Task: estimate the PET-OMAD-S (machine-learned potential) result for 3R-TaS2 in R3m (remark: doubtful: it includes the strain energy of another functional's geometry).
Answer: ΔE relative to 2H 4.17 meV atom⁻¹

Q: What does GGA-PBE give for NaBiTi2O6 in C2/m?
A: The relative energy vs. the R3 polymorph is 9.78 meV atom⁻¹.

Q: What does DFT-LDA give for Fe3Co3Pt2 in Pmmm (+1.5% uniaxial strain along [100])?
A: The N(E) within ~0.2 eV of E_F is 1.243 states/eV per atom, the spin polarization P close to the Fermi level is -24.50 % and the maximum atom-resolved spin moment is 2.535 Bohr magnetons.

In the lab, unstrained GeS (amorphous) shows a density of 3.31 g/cm³.
Q: What does GGA-PBEsol give for GeS in R3m (+1% [0001] uniaxial strain)?
A: The lattice constant a is 3.752 angstrom, the density ρ is 4.471 g/cm^3, the average nearest-neighbor distance is 2.550 angstrom, the shortest Ge–neighbor distance in the first coordination shell is 2.550 angstrom and the average transverse strain is -0.215 %.

Q: What does GGA-PBEsol give for Co3Cu4Pt in P3m1 ((0001) in-plane biaxial strain of +0.8%)?
A: The volume per atom is 11.8 Å^3/atom.

When unstrained TiO2 (P21/c) is measured, the volume is 8.68 Å³/atom (diffraction).
Q: What does PET-OMat-S (machine-learned potential) give for baddeleyite-type TiO2 ((010) in-plane biaxial strain of -1%)?
A: The volume per atom is 9.8 Å^3/atom.

Task: estimate the LAK result for ZrVCSn in Pmm2.
Answer: N(E) within ~0.2 eV of E_F 0.599 states/eV per atom and average band velocity magnitude at E_F 3.218 10⁵ m/s

Q: What does DFT-LDA give for ordered In0.75Ga0.25Sb0.25As0.75 in Pm?
A: The volume per atom is 27.7 Å^3/atom.

Task: estimate the GGA-PBE result for GeSi2O6 in C2 ((100) in-plane biaxial strain of +1%).
Answer: volume per atom 13.9 Å^3/atom

Q: What does GGA-PBEsol give for MgIn2TiS6 in R3?
A: The lowest zone-centre optic mode frequency (negative when imaginary) is 68.59 cm^-1.

Task: estimate the GGA-PBE result for BaNCOCl in P21/m.
Answer: theoretical direct band gap 5.405 eV

Task: estimate the GGA-PBEsol result for TiNiGe2 in Pmn21 (-0.75% uniaxial strain along [100]).
Answer: volume per atom 14.3 Å^3/atom

Q: What does GGA-PBE give for an isolated sheet of WSeTe (uniaxial strain of +3% parallel to the shortest primitive vector)?
A: The transverse in-plane strain ε_trans is -0.889 %.

Q: What does DFT-LDA give for TiTaRuCo5 in Pmm2?
A: The N(E) within ~0.2 eV of E_F is 1.121 states/eV per atom.

Task: estimate the SCAN result for PbTaO3 in Pm-3m.
Answer: formation energy per atom -2.24 eV/atom

Task: estimate the DFT-LDA result for InGa2AlO6 in R3.
Answer: elastic modulus C33 334.9 GPa, elastic modulus C44 85.59 GPa, Poisson's ratio ν_H in the Hill approximation 0.310, polycrystalline longitudinal sound velocity 7.444 km s⁻¹, polycrystalline transverse sound velocity 3.908 km s⁻¹ and Debye temperature Θ_D from the average sound velocity 606.2 K

Q: What does WC give for HfSi in Cmmm (using the TiSi cell parameters)?
A: The lowest zone-centre optic mode frequency (negative when imaginary) is 168.6 cm^-1.

Task: estimate the GFN1-xTB (tight binding) result for Sn3Ge8Si3 in Cm (+1.5% [001] uniaxial strain).
Answer: energy relative to the unstrained structure 1.262 meV atom⁻¹ and stress along the uniaxial loading direction (positive for tension) 0.913 GPa

Task: estimate the GGA-PBEsol result for AuBiOSe in R3m.
Answer: formation energy per atom -0.26 eV/atom

Task: estimate the GGA-PBE result for BiFeO2S in P4mm (+4.5% [110] uniaxial strain).
Answer: total magnetic moment per atom 0.00 Bohr magnetons per atom

Q: What does GGA-PBE give for Ba2LaTaO6 in C2/m?
A: The volume per atom is 16.4 Å^3/atom.

Q: What does DFT-LDA give for Hf3ZrS5Se3 in Pm (+4.5% uniaxial strain along [100], other dimensions held)?
A: The theoretical bandgap is 0.35 eV.

Task: estimate the DFT-LDA result for MoCo2 in Fd-3m (remark: doubtful).
Answer: volume per atom 11.3 Å^3/atom

Task: estimate the r²SCAN result for Rb2Co3ZrF12 in R-3m.
Answer: total magnetic moment per atom 0.17 Bohr magnetons per atom

Task: estimate the GGA-PBEsol result for In2PAs in P-4m2 (-1% uniaxial strain along [001]) (remark: without LO-TO splitting).
Answer: highest Γ-point phonon frequency 298 cm^-1

Q: What does DFT-LDA give for ZrWSi4 in F222?
A: The volume per atom is 14.5 Å^3/atom.

Experimentally, CrB4 (Immm) has a = 2.872, b = 4.748, c = 5.486 Å (293 K, diffraction, on the paper's own axes). Experimentally, unstrained CrB4 (orthorhombic, Pnnm) has a density of 4.25 g/cm³.
Q: What does GGA-PBEsol give for CrB4 in Immm (+1% biaxial strain in the (010) plane)?
A: The lattice constant a is 2.859 angstrom, the lattice parameter b is 4.698 angstrom, the cell length c is 5.521 angstrom, the density ρ is 4.266 g/cm^3, the average nearest-neighbor distance is 1.814 angstrom and the shortest B–neighbor distance in the first coordination shell is 1.741 angstrom.

Q: What does GGA-PBEsol give for RhCo in P4/mmm?
A: The density ρ is 11.23 g/cm^3 and the average nearest-neighbor distance is 2.553 angstrom.

Task: estimate the GGA-PBE result for Ba3HfTi2O9 in Pmm2 ((001) in-plane biaxial strain of +0.8%).
Answer: CBM effective mass 0.83 m₀

Q: What does r²SCAN give for PtCu5 in P2/m (remark: doubtful: it includes the strain energy of another functional's geometry)?
A: The formation energy per atom is -0.08 eV/atom.

Q: What does r2SCAN+rVV10 give for ordered PtMoSe2.5Te1.5 in P3m1?
A: The N(E) within ~0.4 eV of E_F is 0.390 states/eV per atom.

Q: What does PET-MAD-S 1.6 (machine-learned potential) give for Nb3AsP2 in Cm (ordered, space group Cm, 42% unlike pairs)?
A: The total energy minus that of the Cm configuration in which 25% of pairs are unlike is 4.128 meV atom⁻¹.